{"formula": "triclinic C8H34Co4N4O18P6", "sg": "P-1", "xc": "r2SCAN+rVV10", "number of 2p electrons per nitrogen atom in filled states": 3.1, "centre of gravity of the occupied N 2p states with respect to the top of the valence band [eV]": -8.09, "number of 1s electrons per hydrogen atom in filled states": 0.6, "centre of gravity of the occupied H 1s states with respect to the top of the valence band [eV]": -6.37, "number of 3d electrons per cobalt atom in filled states": 7.2, "centre of gravity of the occupied Co 3d states with respect to the top of the valence band [eV]": -1.97}
{"formula": "triclinic Sr16Ti12O39", "sg": "P1", "xc": "r2SCAN+U", "enthalpy of formation [eV/atom]": -3.39}
{"formula": "tetragonal Y3Se4", "sg": "I4/mmm", "xc": "r2SCAN+rVV10", "resistivity × MFP, worst axis [×10⁻¹⁶ Ω m²]": 36.8}
{"formula": "C18H14Te", "sg": "C2/c", "xc": "r2SCAN+rVV10", "hull distance [meV per atom]": 285, "cohesive energy (E_coh) [eV/atom]": 5.12, "density ρ [g/cm^3]": 1.75, "ΔHf (incl. SOC) [eV/atom]": 0.149}
{"formula": "monoclinic Sr2GaUO6", "sg": "P21/c", "xc": "r2SCAN+U shifted to the HSE06 gap", "b-axis refractive index at 589 nm": 2.01, "RI at 589 nm (15° from the c axis)": 2.01, "index of refraction at 21° to the a-axis for a wavelength of 589 nm": 2.02}
{"formula": "orthorhombic RbZnMoF6", "sg": "Imma", "xc": "r2SCAN+U", "effective mass of electrons along the crystallographic b axis [m_0]": 0.54, "electron mass parallel to the a-axis [m_0]": 0.55, "conduction-band effective mass along c [m_0]": 0.56}
{"formula": "hexagonal ordered Sr0.5Ca0.5Ni2Ge", "sg": "P-6m2", "xc": "DFT-r2SCAN", "absorption cross section per particle volume (C_abs/V) for a small sphere immersed in water, 400 to 700 nm [μm²/μm³]": 28, "absorption cross section per particle volume (C_abs/V) for a small sphere immersed in water, 700 to 1350 nm [μm²/μm³]": 6.6}
{"formula": "NbWAl6", "sg": "P4/mmm", "xc": "DFT-r2SCAN", "resistivity × MFP, worst axis [×10⁻¹⁶ Ω m²]": 25.9}
{"formula": "monoclinic K3BiPu2Te6", "sg": "C2/m", "xc": "r2SCAN+rVV10", "shortest Bi–Te bond length [angstrom]": 3.15, "shortest Pu–Te bond length [angstrom]": 3.15, "shortest K–Te bond length [angstrom]": 3.50}
{"formula": "Heusler Co2FeIn", "xc": "DFT-r2SCAN", "atomic volume [A^3/atom]": 13.1, "experiment": "volume 11.67 Å³/atom (diffraction)"}
{"formula": "monoclinic InRuF6", "sg": "C2/m", "xc": "r2SCAN+rVV10", "enthalpy of formation [eV/atom]": -2.28}
{"formula": "rhombohedral La6CoPdPt2", "sg": "R3", "xc": "DFT-r2SCAN", "DOS at the Fermi level [per eV per atom]": 0.72}